Calculated properties

crystal, symmetry, system, method, remark, result, experiment
Rb2AuInBr4, P2/m, -, MACE-MPA-0 (machine-learned potential), without LO-TO splitting, maximum zone-center phonon frequency (no LO-TO splitting) 218 1/cm, -
GaAl2N3, P-3m1, -, DSH, -, calculated band gap 4.85 eV, "GaAl2N3 (alloy, P63mc): band gap 4.87 eV (film, optical transmittance and reflectance)"
VZr2TiN4, Cmmm, -, r²SCAN, doubtful, average DOS within approximately ±0.2 eV of the Fermi level 0.293 states/eV per atom; spin polarization P close to the Fermi level -45.09 %; maximum local spin moment 1.963 μB, -
Sc2InYN4, R-3m, -, WC, -, m_e* 0.38 mₑ, -
SrCa5O6, C2/m, -, r²SCAN, -, hole eff. mass (directional harmonic avg.) 0.887 mₑ, -
MgSc3Mn2, P4/mmm, -, GGA-PBEsol, -, average DOS within approximately ±0.2 eV of the Fermi level 1.237 states/eV per atom; spin polarization P close to the Fermi level -62.43 %; Voigt–Reuss–Hill shear modulus 35.73 GPa; E_VRH 91.52 GPa; single-crystal elastic constant C11 121.4 GPa; single-crystal elastic constant C12 44.91 GPa, -
AgCd2InS4, I-42m, -4.5% biaxial strain in the (001) plane, r²SCAN, without LO-TO splitting, maximum zone-center phonon frequency (no LO-TO splitting) 324 1/cm, -
YPd3P, I4mm, -, PET-OMAD-S (machine-learned potential), -, K_0 143 GPa, -
sulfur (S), P3221, uniaxial [0001] strain of -0.75%, HSE06+D3, without LO-TO splitting, maximum zone-center phonon frequency (no LO-TO splitting) 526 1/cm, "unstrained S (Fddd): highest zone-centre phonon 477 cm⁻¹ (the highest of the modes with A_g symmetry, below 20 K, by vibrational spectroscopy)"
Pd2AgZn, P4/mmm, -, GGA-PBEsol, without LO-TO splitting, maximum zone-center phonon frequency (no LO-TO splitting) 222 1/cm, -
brookite (titanium dioxide), -, -, r²SCAN, -, softest optical mode frequency at q = 0 (negative if unstable) 123.9 1/cm; mean high-frequency relative permittivity 6.361; directionally averaged long-wavelength refractive index 2.522, "refractive index 2.583 (brookite, single crystal, lower of two listed indices); TiO2 (rutile, P42/mnm): electronic permittivity 7.37 (weighted mean over directions)"
GaAl3N3Sb, Cm, -, HSE, -, softest optical mode frequency at q = 0 (negative if unstable) -88.35 1/cm, -
yttrium tantalate (YTaO4), C2/m, -, HSE, -, calculated band gap 5.37 eV, "YTaO4 (P2/c): band gap 5.1 eV (powder, absorption edge and luminescence excitation)"
chalcopyrite magnesium silicon arsenide, I-42d, "(001) biaxial strain, ε = -1.5%", B3PW91, -, "calculated direct band gap 2.429 eV; ΔE vs. the undeformed cell 2.699 meV atom⁻¹; average in-plane normal stress (+ tensile, − compressive) -1.226 GPa", unstrained MgSiAs2 (I-42d): band gap 1.83 eV
K2PbSnP2, P3m1, -, GGA-PBEsol, -, mean atomic volume 29.7 Å3/atom, -
Nb2SnS6, P-3m1, -, PBEsol+SOC, -, average DOS within approximately ±0.2 eV of the Fermi level 0.486 states/eV per atom, -
MgZr2Ga, P4/mmm, -, r²SCAN, -, phonon-limited in-plane resistivity ρ_ab at room temperature 27.29 μΩ-cm; e-ph resistivity at room temperature (I ∥ c) 73.59 μΩ-cm; electron-phonon coupling constant λ 0.553; electron mean free path at room temperature 3.775 nm, -
Ti4InC2P, P-6m2, -, PET-OMat-S (machine-learned potential), without LO-TO splitting, maximum zone-center phonon frequency (no LO-TO splitting) 590 1/cm, -
zirconium molybdate (ZrMo2O8), Pmn21, "(001) biaxial strain, ε = +1.6%", GGA-PBEsol, -, mean atomic volume 18.4 Å3/atom, unstrained ZrMo2O8 (Pmn21): volume 17.87 Å³/atom (diffraction)
Ca2MgPAs, Cmc21, -, GGA-PBEsol, -, hole eff. mass (directional harmonic avg.) 1.673 mₑ; Voigt–Reuss–Hill shear modulus 31.92 GPa; E_VRH 78.91 GPa; VRH Poisson's ratio 0.236; polycrystalline P-wave velocity 5.619 km s⁻¹, -
Rb2PdAsP, P21/m, "(001) biaxial strain, ε = +1.2%", GGA-PBEsol, -, "ΔE vs. the undeformed cell 0.748 meV atom⁻¹; average in-plane normal stress (+ tensile, − compressive) 0.341 GPa", -
La2Ta3NbRu6, I4mm, -, r²SCAN, -, ΔH_f -0.36 eV atom⁻¹, -
chalcopyrite zinc germanium arsenide, I-42d, "uniaxially strained by -3% along [100], zero transverse strain", r²SCAN, without LO-TO splitting, maximum zone-center phonon frequency (no LO-TO splitting) 281 1/cm, unstrained ZnGeAs2 (I-42d): highest zone-centre phonon 276 cm⁻¹ (room-temperature micro-Raman)
Zr2VW, R-3m, -, r²SCAN, -, aggregate shear-wave velocity V_S 2.112 km s⁻¹; θ_D from elastic constants 265.9 K, -
CaGeN, P4/nmm, -, HSE, -, softest optical mode frequency at q = 0 (negative if unstable) 130.9 1/cm, -
Cd3Zn3SeOTe4, Cm, -, r²SCAN, doubtful: the cell and its end members may not have kept one structure, "E_mix (ref. Cd3Zn3Se2Te4 and Cd3Zn3O2Te4, both Cm) 37.03 meV atom⁻¹", -
LiCoO2, Pmmn, -, GGA-PBEsol, -, average DOS within approximately ±0.4 eV of the Fermi level 0.426 states/eV per atom; frequency of the highest optical mode at Γ in the computed cell 627.6 1/cm, -
Hf3SnS8, P2, -, MACE-MPA-0 (machine-learned potential), -, ΔH_f -1.13 eV atom⁻¹, -
In2GaAs2Sb, P-3m1, shear strain of +2.25% between the [0001] and [1-100] directions, PBEsol+D3, -, average DOS within approximately ±0.2 eV of the Fermi level 0.480 states/eV per atom, -
SeF6, Im-3m, at 8 GPa, HSE06+D3, -, calculated direct band gap 7.050 eV, -
YV2Sn2, I4/mmm, on the lattice of YV2Ge2, HSE, without LO-TO splitting, maximum zone-center phonon frequency (no LO-TO splitting) 369 1/cm, -
Sr4Sb2O, I4mm, +1% uniaxial strain along [001], GGA-PBEsol, -, mean atomic volume 29.9 Å3/atom, -